Computed values

Nb$_3$Ru$_5$Ni$_4$ (Pmmm) was studied in r2SCAN meta-GGA, where its density equals 10.49 g/cm³, its mean distance to the nearest neighbour equals 2.641 Å, its lattice constant a equals 3.800 Å, its lattice constant b equals 3.831 Å, its lattice constant c equals 11.08 Å and its mean distance from the Ni site to its 12 nearest neighbours equals 2.665 Å.
Within r2SCAN meta-GGA, B2 nickel monoaluminide (Pm-3m) is found to have a density of 6.059 g/cm³, a mean distance to the nearest neighbour of 2.480 Å, a lattice constant a of 2.864 Å and a mean distance from the Al site to its 8 nearest neighbours of 2.480 Å. Experiment gives it a density of 5.98 g/cm³ (B2) and a = 2.875 Å (polycrystal, X-ray diffraction).
SnPTe3 (Pm) (Pm order with 67% unlike pairs) was studied in r2SCAN meta-GGA, where its density equals 5.639 g/cm³ and its mean distance to the nearest neighbour equals 2.771 Å. Experimentally, SnPTe3 (phase not stated) has a density of 6.18 g/cm³.
Within DFT (PBEsol), Fe$_2$NiZnC (P4/mmm) is found to have a density of 7.953 g/cm³, a mean distance to the nearest neighbour of 2.013 Å, a lattice constant a of 3.707 Å, a lattice constant c of 3.765 Å and a mean distance from the C site to its 6 nearest neighbours of 1.863 Å.
CoPtAl$_6$ (R3m) was studied in DFT (PBEsol), where its density equals 5.762 g/cm³, its mean distance to the nearest neighbour equals 2.650 Å, its lattice constant a equals 2.816 Å, its lattice constant c equals 52.36 Å and its mean distance from the Pt site to its 12 nearest neighbours equals 2.712 Å.
H4NiNBr3 (P63) was studied in r2SCAN meta-GGA, where its density equals 3.582 g/cm³, its mean distance to the nearest neighbour equals 1.666 Å, its lattice constant a equals 7.349 Å, its lattice constant c equals 6.274 Å and its mean distance from the Ni site to its 6 nearest neighbours equals 2.556 Å.
WCo$_2$Al (Fm-3m) was studied in DFT (PBEsol), where its density equals 11.10 g/cm³, its mean distance to the nearest neighbour equals 2.519 Å, its lattice constant a equals 5.816 Å and its mean distance from the W site to its 8 nearest neighbours equals 2.519 Å.
Within DFT (PBEsol), MnIrPt$_6$ (I4/mmm) is found to have a density of 20.03 g/cm³, a mean distance to the nearest neighbour of 2.748 Å, a lattice constant a of 5.505 Å, a lattice constant c of 7.758 Å and a mean distance from the Ir site to its 12 nearest neighbours of 2.749 Å.
B$_6$PN$_3$Sb$_2$ (P3m1) was studied in r2SCAN meta-GGA, where its density equals 5.001 g/cm³, its mean distance to the nearest neighbour equals 1.820 Å, its lattice constant a equals 2.882 Å, its lattice constant c equals 17.61 Å and its mean distance from the N site to its 4 nearest neighbours equals 1.686 Å.
Pt$_3$Ag$_5$ (Cmmm) was studied in r2SCAN meta-GGA, where its density equals 14.25 g/cm³, its mean distance to the nearest neighbour equals 2.802 Å, its lattice constant a equals 7.971 Å, its lattice constant b equals 8.256 Å, its lattice constant c equals 3.984 Å and its mean distance from the Ag site to its 12 nearest neighbours equals 2.854 Å.
Within r2SCAN meta-GGA, TiNiC$_2$ (P4/nmm) is found to have a density of 5.824 g/cm³, a mean distance to the nearest neighbour of 1.697 Å, a lattice constant a of 3.243 Å, a lattice constant c of 7.083 Å and a mean distance from the Ti site to its 5 nearest neighbours of 2.238 Å.
SrCuS$_2$ (P4/mmm) was studied in r2SCAN meta-GGA, where its density equals 4.083 g/cm³, its mean distance to the nearest neighbour equals 2.519 Å, its lattice constant a equals 4.663 Å, its lattice constant c equals 4.027 Å and its mean distance from the S site to its 2 nearest neighbours equals 2.331 Å.
Within DFT (PBEsol), Ir3PtPd3Al (C2/c) is found to have a density of 16.32 g/cm³, a mean distance to the nearest neighbour of 2.693 Å, a lattice constant a of 5.425 Å, a lattice constant b of 15.46 Å, a lattice constant c of 5.424 Å and a β of the conventional cell of 90.11 °.
Within HSE06+D3, carbon disulfide (P4$_2$/mnm) is found to have a density of 1.359 g/cm³, a mean distance to the nearest neighbour of 1.541 Å, a lattice constant a of 5.441 Å, a lattice constant c of 6.284 Å and a mean distance from the S site to its first shell of neighbours of 1.541 Å. Experiment gives CS2 (Cmce) a density of 1.554 g/cm³.
Within DFT (PBEsol), Rh$_2$Cu$_7$ (Fmmm) is found to have a density of 10.09 g/cm³, a mean distance to the nearest neighbour of 2.515 Å, a lattice constant a of 3.668 Å, a lattice constant b of 10.67 Å, a lattice constant c of 10.95 Å and a mean distance from the Cu site to its 12 nearest neighbours of 2.558 Å.
Pd$_2$AuCuSn$_4$ (P-31m) was studied in r2SCAN meta-GGA, where its density equals 9.654 g/cm³, its mean distance to the nearest neighbour equals 2.696 Å, its lattice constant a equals 7.182 Å and its lattice constant c equals 10.95 Å.
Within DFT (PBEsol), Rh$_3$PO$_7$ (R3m) is found to have a density of 5.553 g/cm³, a mean distance to the nearest neighbour of 1.736 Å, a lattice constant a of 8.277 Å, a lattice constant c of 6.831 Å and a mean distance from the Rh site to its 5 nearest neighbours of 2.004 Å.
Within r2SCAN meta-GGA, Sc$_4$MnRu (Pmmn) is found to have a density of 4.628 g/cm³, a mean distance to the nearest neighbour of 2.772 Å, a lattice constant a of 3.366 Å, a lattice constant b of 4.848 Å, a lattice constant c of 14.77 Å and a mean distance from the Sc site to its first shell of neighbours of 3.167 Å.
Sr$_2$CoPd$_3$Ga$_4$ (P-4m2) was studied in r2SCAN meta-GGA, where its density equals 7.041 g/cm³, its mean distance to the nearest neighbour equals 2.675 Å, its lattice constant a equals 4.456 Å, its lattice constant c equals 9.888 Å and its mean distance from the Co site to its 4 nearest neighbours equals 2.487 Å.
Sc$_2$Si$_4$O$_{11}$ (P-1) was studied in HSE06+D3, where its density equals 2.542 g/cm³, its mean distance to the nearest neighbour equals 1.662 Å, its lattice constant a equals 5.288 Å, its lattice constant b equals 5.289 Å, its lattice constant c equals 10.01 Å and its mean distance from the Sc site to its 5 nearest neighbours equals 2.005 Å.
Within r2SCAN meta-GGA, RuWO$_4$ (I4$_1$md) is found to have a density of 8.783 g/cm³, a mean distance to the nearest neighbour of 1.933 Å, a lattice constant a of 6.773 Å, a lattice constant c of 5.751 Å and a mean distance from the Ru site to its 6 nearest neighbours of 2.030 Å.
Within r2SCAN meta-GGA, Ru$_5$Ni$_4$ (I4/mmm) is found to have a density of 11.08 g/cm³, a mean distance to the nearest neighbour of 2.583 Å, a lattice constant a of 7.768 Å, a lattice constant c of 3.676 Å and a mean distance from the Ru site to its 12 nearest neighbours of 2.592 Å.
Within r2SCAN meta-GGA, LaAlS$_3$ (Pm-3m) is found to have a density of 4.301 g/cm³, a mean distance to the nearest neighbour of 2.523 Å, a lattice constant a of 4.660 Å and a mean distance from the S site to its 2 nearest neighbours of 2.330 Å.
Within DFT (PBEsol), BaMn$_2$In$_2$ (I4/mmm) is found to have a density of 6.362 g/cm³, a mean distance to the nearest neighbour of 2.904 Å, a lattice constant a of 4.504 Å, a lattice constant c of 12.27 Å and a mean distance from the In site to its 5 nearest neighbours of 2.796 Å.
Within DFT (PBEsol), scandium digermanide (C2/m) is found to have a density of 5.422 g/cm³, a mean distance to the nearest neighbour of 2.508 Å, a lattice constant a of 5.423 Å, a lattice constant b of 5.423 Å, a lattice constant c of 7.924 Å and a β of the conventional cell of 90.11 °.
CsVAs$_2$O$_7$ (C2) was studied in DFT (PBEsol), where its density equals 3.591 g/cm³, its mean distance to the nearest neighbour equals 1.852 Å, its lattice constant a equals 7.620 Å, its lattice constant b equals 8.514 Å, its lattice constant c equals 6.362 Å and its β of the conventional cell equals 92.86 °.
AgCu2ZrSe4 (I-42m) was studied in r2SCAN meta-GGA, where its density equals 5.556 g/cm³, its mean distance to the nearest neighbour equals 2.457 Å, its lattice constant a equals 5.673 Å, its lattice constant c equals 11.92 Å and its mean distance from the Zr site to its 4 nearest neighbours equals 2.556 Å.
Al$_2$SeS (Cm) was studied in r2SCAN+D3(BJ), where its density equals 2.826 g/cm³, its mean distance to the nearest neighbour equals 2.353 Å, its lattice constant a equals 10.06 Å, its lattice constant b equals 3.668 Å, its lattice constant c equals 5.480 Å and its β of the conventional cell equals 106.5 °.
LaAu$_4$Cd$_3$ (P4/mmm) was studied in r2SCAN meta-GGA, where its density equals 11.20 g/cm³, its mean distance to the nearest neighbour equals 2.791 Å, its lattice constant a equals 5.187 Å, its lattice constant c equals 6.967 Å and its mean distance from the Cd site to its first shell of neighbours equals 2.816 Å.
Within r2SCAN meta-GGA, Ti$_5$Si (Cmmm) (P = 5 GPa) is found to have a density of 4.757 g/cm³, a mean distance to the nearest neighbour of 2.704 Å and a shortest distance from Ti to another atom of 2.703 Å.
Within HSE06 hybrid DFT, Pb$_3$SnHgS$_5$ (R3m) is found to have a density of 7.354 g/cm³, a mean distance to the nearest neighbour of 2.902 Å, a lattice constant a of 4.145 Å, a lattice constant c of 50.12 Å and a mean distance from the S site to its 6 nearest neighbours of 2.920 Å.
Ta2CrFe (P42/mmc) was studied in r2SCAN meta-GGA, where its density equals 13.49 g/cm³, its mean distance to the nearest neighbour equals 2.658 Å, its lattice constant a equals 6.137 Å and its lattice constant c equals 6.143 Å.